Simulation summary

CaO₆TeZr (space group P312) | a hybrid's calculation of manganese's light (HSE06 ΔSCF on r2SCAN+U's structure, scaled to measurement) | Mn²⁺ photoluminescence (PL) energy: 2.446 eV
delta-tantalum mononitride (space group Fm3̄m) | r2SCAN meta-GGA | shear elastic modulus: 120 GPa | Young's modulus E: 324 GPa [expt.: TaN (hcp): Young's modulus 575.6 GPa]
Ca2Zn5Ge3 (space group Ibam) | r2SCAN+rVV10 | crystallographic density Dx: 5.65 g cm⁻³ | energy above the convex hull of competing phases: 5 meV per atom | E_coh: 2.90 eV/atom | DOS at EF: 0.15 per eV per atom
Ba3CdGa (space group Cmcm) | r2SCAN+rVV10 (remark: the magnetic order is undecided) | total magnetic moment per atom: 0.04 μB/atom
O₆SnTa₂ (space group C2/c), tantalum self-interstitial | the study of a defect (r2SCAN, against HSE06's band edges) | defect formation energy (DFE) with EF at the center of the band gap, under defect-favoring growth conditions: 3.63 eV | interstitial formation energy at mid-gap (elemental reference): 0.45 eV | formation energy of the defect on its preferred site (Fermi level at midgap, most favourable chemical potentials): 3.63 eV
BaMg11Ag (space group C2/m), (001) surface | RPBE (remark: on the Mg side of (001), next to Mg) | dissociative adsorption barrier of gas-phase N₂ (RPBE): 0.52 eV
Cu₃GeLi₂ (space group R3̄m) | r2SCAN+rVV10 | theoretical VBM–CBM gap: 0.00 eV
wurtzite magnesium selenide | HSE06 hybrid DFT | theoretical direct gap Eg^dir: 3.60 eV | theoretical Eg (with SOC): 3.49 eV | crystallographic density Dx: 3.25 g cm⁻³ | energy above the convex hull of competing phases: -698 meV per atom [expt.: MgSe (rock salt, Fm-3m): density 4.21 g/cm³; MgSe (zinc blende, F-43m): band gap 4.05 eV (300 K)]